## tetragonal Sr2CuO4 in I4/mmm, #139, -3% [001] uniaxial strain
PET-OMat-S (machine-learned potential) results
volume: 13 Å³/atom

## monoclinic ordered PtIrSi0.5Ge1.5 in Pm, #6
DFT (LDA) results
density of states within about 0.2 eV of the Fermi level: 0.154 states/eV per atom

## NaCl-type HfC, -2% [001] uniaxial strain
DFT-PBE results
lowest optical phonon at the zone centre (negative if imaginary): 418.6 cm⁻¹

## trigonal Co3PdFe2 in P3m1, #156
DFT-r2SCAN results
remark: doubtful: it includes the strain energy of another functional's geometry
formation energy: 0.1 eV/atom

## YBi2O4Cl in P4/mmm, +0.75% biaxial strain in the (110) plane
DFT (LDA) results
volume: 16 Å³/atom
measured: unstrained YBi2O4Cl (P4/mmm): volume = 16.46 Å³/atom (diffraction)

## Hf2ZrTiO8 in P-42m, -0.75% uniaxial strain along [100]
DFT-PBEsol results
remark: doubtful
electron effective mass: 1.98 m_e

## In7PAs3Sb3 in Imm2, -1% biaxial strain in the (001) plane
PET-OMAD-S (machine-learned potential) results
volume: 30 Å³/atom

## Sc5GaN6 in C2/m
SevenNet-0+D3(BJ) (machine-learned potential) results
lowest optical phonon at the zone centre (negative if imaginary): 130.8 cm⁻¹

## trigonal Ti3CN2 in P-3m1, #164
MACE-MPA-0 (machine-learned potential) results
lowest optical phonon at the zone centre (negative if imaginary): 151.8 cm⁻¹

## orthorhombic AuAg2Sn in Pmm2, #25, ε_biax = +0.8% in the (010) plane
DFT-PBEsol results
longest distance from Au to its first shell of neighbours: 3.090 Å
strain normal to the (010) plane: -0.858 %

## hexagonal Li3Bi in P6_3/mmc, #194
PBE+D3 results
electron effective mass: 0.28 m_e

## orthorhombic ordered Cd0.1Zn0.9 in Amm2, #38, P = 10 GPa
optB86b-vdW results
density of states within about 0.2 eV of the Fermi level: 0.223 states/eV per atom